Calculated properties

DFT (r2SCAN) predicts that B2AsP in #122 has an electronic contribution to the dielectric constant from r2SCAN of 9.12. DFT (r2SCAN) gives MoN in Cmce a net magnetization of 0.00 μ_B/atom. DFT (r2SCAN) predicts that KCrF4 in P4/mmm has a r²SCAN-calculated μ_0M_s of 0.00 T. DFT (r2SCAN) gives ScNi2Al in #194 a net magnetization of 0.00 μ_B/atom. DFT (r2SCAN) predicts that ordered FeSe0.5S0.5 in #187 has a theoretical density of 5.58 g cm⁻³, a cohesive energy per atom of 4.05 eV per atom and a Fermi-level density of states of 0.207 per eV per atom. r2SCAN linear response, Monte Carlo predicts that CsCoO2 in I-42d (transition: Néel) has a linear-response Néel temperature T_N of 540 K. Experimentally, CsCoO2 (Cmce) has a Néel temperature of 423.7 K (by muon-spin relaxation). r2SCAN+rVV10 gives Li2CoF4 in Cmmm a maximum on-site magnetic moment of 2.58 μ_B, a volume magnetization μ_0M of 0.00 T and an energy by which FM order is favored over the best competing order of -1 meV per magnetic atom. r2SCAN+rVV10 gives FeGa2S4 in #164 a theoretical density of 3.84 g cm⁻³. r2SCAN+U gives NiCoPt2O6 in #146 an E_form of -0.93 eV per atom. DFT (r2SCAN) predicts that CsNaTa2O6 in #225 has a bulk modulus B_0 of 204 GPa. DFT (r2SCAN) predicts that GdZnSi in #187 has a theoretical density of 6.93 g cm⁻³, a formation energy ΔE_cp relative to the most competing phases of 6 meV per atom, a cohesive energy per atom of 4.07 eV per atom and a Fermi-level density of states of 0.40 per eV per atom. DFT (r2SCAN) predicts that anti-Ruddlesden–Popper Ca4As2O in #139 has a net magnetization of 0.00 μ_B/atom. r2SCAN+rVV10 gives ErAuSb in F-43m (remark: 4f levels left out) a calculated band gap of 0.00 eV. DFT (r2SCAN) predicts that Yb2Zr3O8 in #12 has an E_form of -3.56 eV per atom. DFT (r2SCAN) predicts that LiPdPtAs in #129 has a calculated band gap of 0.00 eV. r2SCANh predicts that KMgP in P4/nmm has a net magnetization of 0.00 μ_B/atom. r2SCAN+U predicts that K2AgCrCl6 in #164 has an E_form of -1.59 eV per atom. r2SCAN+U gives CuFeOF3 in #5 an E_form of -1.97 eV per atom. DFT (r2SCAN) predicts that LiFeS2 in #146 has a maximum on-site magnetic moment of 3.47 μ_B, a volume magnetization μ_0M of 0.00 T and an energy by which FM order is favored over the best competing order of -440 meV per magnetic atom. DFT (r2SCAN) predicts that PaNi in #227 has a net magnetization of 0.48 μ_B/atom. DFT (r2SCAN) gives KLi2AcBi2 in #164 a theoretical density of 6.03 g cm⁻³ and a cohesive energy per atom of 2.88 eV per atom. RPBE gives V4C2N in #5 (compare: mixture) a volume calculated with the RPBE functional of 10.12 Å³ per atom and an energy of formation E_f at the RPBE level of -0.637 eV per atom. hybrid DFT (HSE06) predicts that LiNiF3 in R3c has a band gap narrowing due to parallel spin alignment (HSE06) of 0.39 eV and a HSE06 band gap E_g for ferromagnetic ordering of 5.97 eV. r2SCAN+rVV10 gives Cu2PtCl6 in #12 a calculated band gap of 0.00 eV. r2SCAN+U gives Sr2CrTaO6 in Fm-3m a net magnetization of 0.00 μ_B/atom. DFT (r2SCAN) predicts that Zr2Re3Fe in #194 has a net magnetization of 0.00 μ_B/atom. DFT (r2SCAN) predicts that NaTlF4 in #141 has a high-frequency dielectric constant ε_∞ of 2.73, a frequency of the softest optical mode at the Brillouin-zone center of 54 cm⁻¹ and a highest optical phonon frequency for q → 0 including the nonanalytic term of 448 cm⁻¹. DFT (PBE) gives KBCl4 in #36 an E_form of -1.37 eV per atom. DFT (r2SCAN) gives MgPt5P in #123 an average volume per atom of 15.2 Å³ per atom. DFT (r2SCAN) gives TiMoAl6 in #123 a net magnetization of 0.00 μ_B/atom. r2SCAN+rVV10 predicts that K6Ti2S9 in #1 has an average volume per atom of 26.9 Å³ per atom. hybrid DFT (HSE06) gives Y2HfO5 in #12 a calculated band gap of 5.17 eV.